First-principles data

monoclinic iron(II) perrhenate (FeRe2O8) [C2/m] by r2SCAN+rVV10 → total magnetic moment per atom 0.36 μ_B/atom
tetragonal NaTlBi2 [P4/mmm] by r2SCAN+rVV10 → total magnetic moment per atom 0.00 μ_B/atom
trigonal LiPdRuF6 [P312] by HSE → theoretical minimum vertical gap between the valence and conduction bands 2.48 eV
ZrBr2 [R3m] by r2SCAN+rVV10 → ΔHf -1.51 eV atom⁻¹; vs expt.: ZrBr2 (phase not stated): formation enthalpy = -410 kJ/mol
orthorhombic Ca3Al2Ge2 [Immm] by r²SCAN → crystallographic density Dx 3.05 g cm⁻³, E_hull (compound itself excluded from the hull) -12 meV/atom, E_coh 3.64 eV atom⁻¹, DOS at the Fermi level 0.25 per eV per atom
monoclinic FeMo2O7 [C2/c] by r2SCAN+U → ΔHf -1.84 eV atom⁻¹
beta-tungsten monoboride by r²SCAN → ΔHf -0.36 eV atom⁻¹; vs expt.: WB (tetragonal, I41/amd): formation enthalpy = -71.1 kJ/mol (298 K)
hexagonal YbPd2Al3 [P6/mmm] by GGA-PBE → atomic volume 18.0 Å3/atom; vs expt.: volume = 17.49 Å³/atom (90 K, diffraction)
tetragonal CsLi3Cd2Te4 [I-4m2] by r²SCAN → crystallographic density Dx 4.70 g cm⁻³, E_hull (compound itself excluded from the hull) 8 meV/atom, E_coh 2.67 eV atom⁻¹
tetragonal NH4SnI5 [P-42m] by HSE → theoretical minimum vertical gap between the valence and conduction bands 1.50 eV
layered Li2MnO3 by PBE+U (remark: the magnetic order is undecided) → maximum atomic magnetic moment μ_max 2.74 μB, volume magnetization μ0M 0.68 T, energetic preference for ferromagnetism over the lowest-lying alternative ordering 0.0 meV per magnetic atom; vs expt.: ordered moment = 2.296 μB (single crystal, for Mn, 10 K, single-crystal neutron diffraction)
triclinic DyB2O4Cl [P-1] by r2SCAN+rVV10 → atomic volume 12.2 Å3/atom